MACE-MPA-0 (machine-learned potential) run on hcp Cu (space group P63/mmc) finished: volume per atom = 12.0 Å3/atom; vs lab value: Cu (Fm-3m): volume 11.49 Å³/atom (180 K, diffraction)
GGA-PBEsol run on ordered Ga0.75In0.25Sb (space group R3m) finished: volume per atom = 30.1 Å3/atom
PET-OMat-S (machine-learned potential) run on scandium barium bismuth oxide (ScBa2BiO6) (space group P4/mmm), +3% isotropic strain within the (001) plane finished: volume per atom = 16.3 Å3/atom
GGA-PBEsol run on Heusler Pd2MnSb (space group Fm-3m), +0.8% strain applied along the [001] axis finished: volume per atom = 16.1 Å3/atom; vs lab value: unstrained Pd2MnSb (Fm-3m): volume 16.48 Å³/atom (diffraction)
r²SCAN run on ordered Al0.75In0.25N (space group Pm-3m) finished: volume per atom = 9.6 Å3/atom
r²SCAN run on magnesium cadmium tungsten oxide (Mg2CdWO6) (space group Imm2) finished: volume per atom = 14.9 Å3/atom
GGA-PBEsol run on NiAgAsCl (space group R3m), +1.6% isotropic strain within the (0001) plane finished: volume per atom = 18.0 Å3/atom
PET-MAD-S 1.6+D3(BJ) (machine-learned potential) run on aluminum nitride (AlN) finished: volume per atom = 10.3 Å3/atom; vs lab value: volume 10.43 Å³/atom (diffraction)